* WMoSi4 (No. 141): MACE-MPA-0 (machine-learned potential) softest optical mode frequency at q = 0 (negative if unstable) 126.7 1/cm
* ZrSSe, sheet, -0.8% biaxial strain in its plane: PET-MAD-S 1.6+D3(BJ) (machine-learned potential) strain energy per atom 1.441 meV/atom, mean in-plane stress (σ_xx + σ_yy)/2 (negative in compression) -0.724 N/m
* gamma''-FeN, -0.8% uniaxial strain along [110]: PET-OMat-S (machine-learned potential) average volume per atom 9.4 Å3/atom [observed: unstrained FeN (F-43m): volume 9.99 Å³/atom (diffraction)]
* LaRu2Ge2 (No. 139): DFT-PBEsol electronic density of states near the Fermi level (within about 0.2 eV) 0.462 states/eV per atom
* Ga5AlP4As2 (No. 156), -0.8% uniaxial strain along [11-20]: DFT-PBEsol orientationally averaged effective hole mass (harmonic average) 0.188 m_e, strain energy per atom 0.507 meV/atom, uniaxial stress (tension positive) -0.929 GPa
* Nb2VN3 (No. 187), +2.4% biaxial strain in the (0001) plane: DFT-PBEsol electronic density of states near the Fermi level (within about 0.4 eV) 0.242 states/eV per atom, strain energy per atom 25.40 meV/atom, average in-plane normal stress (+ tensile, − compressive) 16.63 GPa
* ZrTi3O8 (No. 115): DFT-PBE m_e* 0.70 m_e
* Sn (No. 194): PET-OMat-S (machine-learned potential) c44 15.92 GPa, Hill-averaged Poisson ratio 0.277, empirically predicted hardness H_V 2.761 GPa, polycrystalline P-wave velocity 3.324 km s⁻¹, polycrystalline shear wave velocity 1.848 km s⁻¹, Θ_D (elastic) 184.2 K [observed: Sn (I41/amd): Poisson's ratio 0.33 (293 K, annealed), Vickers hardness 5 kgf/mm², transverse speed of sound 1.67 km/s (polycrystal, 295 K); Sn (phase not stated): Debye temperature 195 K (calorimetric, low-temperature limit); Sn (tetragonal, I41/amd): longitudinal speed of sound 3293 m/s (polycrystal)]
* Mn2IrCo (No. 12), at 7.5 GPa: WC (remark: not the ground state) electronic density of states near the Fermi level (within about 0.2 eV) 1.457 states/eV per atom, Fermi velocity averaged over the Fermi surface 2.864 10⁵ m/s, max. atomic spin moment m_s 0.000 μB
* KSbV2O8 (No. 148): WC m_e* 3.03 m_e
* AgCuCl2 (R-3m): DFT-PBEsol (remark: doubtful: the gap is so narrow that the bands may be crossed or inverted) computed energy band gap 0.06 eV
* Al3PAs2 (No. 119): PW91 average volume per atom 22.6 Å3/atom
* RuBiO3 (No. 221): hybrid DFT (HSE06) total magnetic moment per atom 0.22 μB/atom
* TaNb3S8 (No. 10): DFT-PBEsol theoretical density 5.235 g/cm³, mean nearest-neighbour (NN) spacing 2.419 Å, lattice parameter along the a axis 6.212 Å, unit cell dimension b 3.291 Å, c-axis length 11.11 Å, lattice angle β of the conventional cell 90.05 deg
* TaNi3Cu3Ga (No. 47), at 8 GPa: optB88-vdW average volume per atom 12.1 Å3/atom
* SnSi2Ge3 (Imm2), -3% uniaxial strain along [010], other dimensions held: SevenNet-l3i5 (machine-learned potential) (remark: without LO-TO splitting) top zone-centre optical mode 365 1/cm
* Ru4GeSi3 (No. 146), +1% biaxial strain in the (0001) plane: PET-OMAD-S (machine-learned potential) softest optical mode frequency at q = 0 (negative if unstable) 130.3 1/cm
* InSc2BN4 (No. 8), -0.75% biaxial strain in the (010) plane: DFT-PBEsol orientationally averaged effective hole mass (harmonic average) 1.232 m_e, strain energy per atom 0.927 meV/atom, average in-plane normal stress (+ tensile, − compressive) -1.585 GPa
* tetragonal PbTiO3 (P4mm): GW (G₀W₀@PBEsol) computed direct band gap 3.976 eV
* Mn2ZrTiO6 (No. 146): DFT (LDA) total magnetic moment per atom 0.00 μB/atom
* ZrBeSi (No. 194), +0.75% biaxial strain in the (10-10) plane: CHGNet 0.3.0 (machine-learned potential) (remark: without LO-TO splitting) top zone-centre optical mode 504 1/cm
* BP (No. 194): SevenNet-l3i5 (machine-learned potential) (remark: doubtful: it relaxed to a cell whose proportions differ from the given one's by over 8%) average volume per atom 10.4 Å3/atom [observed: BP (F-43m): volume 11.77 Å³/atom (diffraction)]
* CuZr (Cm), +1% biaxial strain in the (100) plane: DFT-PBE average volume per atom 17.7 Å3/atom
* TiAlO3 (No. 161): SevenNet-l3i5 (machine-learned potential) average volume per atom 9.7 Å3/atom
* Cd3SeTe2 (No. 119), +1.6% biaxial strain in the (001) plane: bond-order (force field) strain energy per atom 2.703 meV/atom, average in-plane normal stress (+ tensile, − compressive) 0.844 GPa
* Zn2HfSnO6 (No. 146), +1.2% biaxial strain in the (11-20) plane: DFT-PBEsol m_e* 0.28 m_e
* W5Mo2 (No. 69), +1.2% uniaxial strain along [010]: EAM (force field) average volume per atom 15.9 Å3/atom
* FeSnF4 (No. 65): DFT-PBE total magnetic moment per atom 0.67 μB/atom
* Nb2SSe3 (No. 187): HSEsol computed energy band gap 0.00 eV
* PbZnS2 (No. 8): rev-vdW-DF2 average nearest-neighbor distance at the 5-coordinate Zn site 2.818 Å
* Ca3In (No. 225): AM05 electronic density of states near the Fermi level (within about 0.2 eV) 0.707 states/eV per atom, Fermi velocity averaged over the Fermi surface 4.165 10⁵ m/s
* ZrSe (No. 194): DFT (LDA) computed energy band gap 0.00 eV